Calculated properties

| Formula | Space group | System | lab value | Method | Remark | Highest Γ-point phonon frequency [cm^-1] |
|---|---|---|---|---|---|---|
| orthorhombic NbMo | Cmmm | (100) biaxial strain, ε = -1.5% | - | GGA-PBE | without LO-TO splitting | 255 |
| cubic SrF2 | - | - | highest zone-centre phonon = 383 cm⁻¹ (fluorite, 300 K) | r²SCAN | without LO-TO splitting | 290 |
| trigonal ordered Hg0.75Zn0.25S0.5Se0.5 | P3m1 | - | - | Stillinger-Weber (force field) | without LO-TO splitting | 412 |
| tetragonal Si2CGe | I-42d | - | - | PET-MAD-S 1.6+D3(BJ) (machine-learned potential) | without LO-TO splitting | 680 |
| trigonal AgAuI2 | P3m1 | - | - | PET-OMAD-S (machine-learned potential) | without LO-TO splitting | 126 |
| CsCl-type LaZn | Pm-3m | - | - | CHGNet 0.3.0 (machine-learned potential) | without LO-TO splitting | 100 |
| Zn2SSe | P-4m2 | -1% uniaxial strain along [100] | - | Stillinger-Weber (force field) | without LO-TO splitting | 443 |
| L12 Pt3Zn | Pm-3m | - | - | GGA-PBEsol | without LO-TO splitting | 199 |
| VS2 | - | two-dimensional structure, uniaxially strained in-plane by +3%, normal to a shortest lattice vector | - | GGA-PBEsol | without LO-TO splitting | 442 |
| alpha-Li2O | - | (110) biaxial strain, ε = +3.6% | unstrained Li2O (antifluorite, Fm-3m): highest zone-centre phonon = 520 cm⁻¹ (powder, Raman spectroscopy) | PET-MAD-S 1.6 (machine-learned potential) | without LO-TO splitting | 549 |
| cubic ThS | Fm-3m | - | - | MACE-MPA-0 (machine-learned potential) | without LO-TO splitting | 276 |
| Al3S4 | Fd-3m | - | - | PET-MAD-S 1.6 (machine-learned potential) | without LO-TO splitting | 406 |
| anticotunnite Rb2S | - | - | - | GGA-PBEsol | without LO-TO splitting | 190 |
| tetragonal Mg2BiVN4 | I-4m2 | - | - | PET-OMat-S (machine-learned potential) | without LO-TO splitting | 520 |
| rhombohedral ordered Sn0.125Ge0.125Si0.75 | R3m | - | - | GFN1-xTB (tight binding) | without LO-TO splitting | 452 |
| 2H-SnS2 | P-3m1 | -1% uniaxial strain along [1-100] | unstrained SnS2 (P-3m1): highest zone-centre phonon = 339 cm⁻¹ (single crystal, room-temperature far-infrared reflectivity) | PBEsol+D3 | without LO-TO splitting | 342 |
| Cu2ZnGeTe4 | I-42m | +3% uniaxial strain along [001] | - | DFT-LDA | without LO-TO splitting | 222 |
| ScB2AlN4 | P-42m | - | - | MACE-MPA-0+D3(BJ) (machine-learned potential) | without LO-TO splitting | 889 |
| BaCO3 | R-3c | - | BaCO3 (Pnma): highest zone-centre phonon = 1520 cm⁻¹ (unpolarised Raman) | GGA-PBEsol | without LO-TO splitting | 1409 |
| TlInS2-II | R-3m | +2.25% [0001]/[11-20] shear strain | - | DFT-LDA | without LO-TO splitting | 276 |
| InGa2Al3As6 | Pm | - | - | MACE-MPA-0 (machine-learned potential) | without LO-TO splitting | 340 |
| rhombohedral ordered MgSn0.5Ge0.5O3 | R3 | - | - | SevenNet-0 (machine-learned potential) | without LO-TO splitting | 628 |
| Ge2P2Te | - | two-dimensional structure, ε_biax = +1.2% in plane | - | MACE-MPA-0 (machine-learned potential) | without LO-TO splitting | 314 |
| trigonal Na2F | P-3m1 | - | - | PBE+SOC | without LO-TO splitting | 235 |
| hexagonal NaSr2AsI2 | P-6m2 | - | - | GGA-PBEsol | without LO-TO splitting | 185 |
| NaH | Fm-3m | - | highest zone-centre phonon = 500.3 cm⁻¹ (powder, zone-centre TO phonon) | GGA-PBE | doubtful; without LO-TO splitting | 506 |
| hexagonal B2NP | P-6m2 | - | - | DFT-LDA | without LO-TO splitting | 1373 |
| WC-type NbN | P-6m2 | (0001) biaxial strain, ε = +2% | - | PET-MAD-S 1.6 (machine-learned potential) | without LO-TO splitting | 498 |
| orthorhombic ordered Ge0.5Si0.5O2 | Cmmm | - | - | SevenNet-l3i5 (machine-learned potential) | without LO-TO splitting | 851 |
| pyrite-type CdS2 | - | - | - | GGA-PBEsol | without LO-TO splitting | 488 |
| cubic ZrPb | Pm-3m | keeping the LiPb lattice | - | PET-OMat-S (machine-learned potential) | without LO-TO splitting | 153 |
| orthorhombic NbOsO4 | Cmmm | - | - | GGA-PBE | without LO-TO splitting | 699 |